Formula  Space group  System  measured  Functional  Result
wurtzite BP  -  at 7.5 GPa  BP (zincblende, F-43m) at ambient pressure: electronic permittivity 8.6  LDA  frequency of the lowest Γ-point optical mode (negative values denote imaginary frequencies) 209.6 cm^-1; relative permittivity ε_r (electronic contribution, averaged over directions) 9.155
NbSeTe  P-6m2  +0.75% shear strain between [11-20] and [0001]  -  LDA  density of states within about 0.2 eV of the Fermi energy 1.067 states/eV per atom
Mn2FeVO6  P4/mmm  -  -  MACE-MPA-0 (machine-learned potential)  frequency of the lowest Γ-point optical mode (negative values denote imaginary frequencies) -287.4 cm^-1
Mn2Fe5PtB4  Pm  -  -  PET-OMat-S (machine-learned potential)  frequency of the lowest Γ-point optical mode (negative values denote imaginary frequencies) 115.1 cm^-1
GeS  -  nanosheet, +1% biaxial strain in its plane  -  BLYP  frequency of the lowest Γ-point optical mode (negative values denote imaginary frequencies) 93.86 cm^-1
CdZn2STe2  Cm  -  -  r²SCAN  cell length a 14.12 Å; length of lattice vector b 4.231 Å; lattice parameter c 6.002 Å; crystallographic density D_x 5.397 g/cc; average nearest-neighbour interatomic distance 2.487 Å; cell angle beta (conventional cell) 114.4 °
Co2Mg11  I-43m  -  -  SevenNet-l3i5 (machine-learned potential)  polycrystalline longitudinal elastic wave velocity v_l 5.162 km s⁻¹; isotropic aggregate V_S 2.512 km s⁻¹; θ_D^el 312.1 K
zinc-blende AlP  -  -1.6% uniaxial strain along [110]  -  r²SCAN  V/N 20.4 Å3/atom
K2TaNbO6  P4mm  +2% biaxial strain in the (001) plane, other dimensions held  -  GGA-PBE  average nearest-neighbour interatomic distance 2.141 Å; shortest Nb–neighbor distance in the first coordination shell 1.875 Å; longest Nb–X distance (X = first-shell neighbor) 2.233 Å
FeNbO4  Cmmm  spins alternating (110) planes  -  LAK  magnetic moment per atom 0.00 Bohr magnetons per atom
Ba2Bi2O5  P21/c  +2.4% biaxial strain in the (001) plane, other dimensions held  -  BLYP  orientationally averaged effective hole mass (harmonic average) 1.578 m₀
LaAlP2  P3m1  -  -  PET-OMAD-S (machine-learned potential)  V/N 26.9 Å3/atom
LiNbO3  R-3c  -  LiNbO3 (R3c): optical gap 3.91 eV (UV absorption edge at an absorption coefficient of 20 cm-1)  GGA-PBEsol  calculated E_g 1.68 eV
NaBiHf2O6  I-42m  -  -  HSE06@PBE  calculated E_g 3.67 eV
ScPb2AsO6  P4/mmm  -  -  MACE-MPA-0 (machine-learned potential)  elastic stiffness constant C44 53.38 GPa; isotropic Poisson ratio (VRH) 0.292; polycrystalline longitudinal elastic wave velocity v_l 5.288 km s⁻¹; isotropic aggregate V_S 2.864 km s⁻¹; θ_D^el 403.9 K
ordered Sn0.1Si0.9  I-4m2  -  -  GGA-PBEsol  calculated lowest direct band-gap energy E_dir 0.159 eV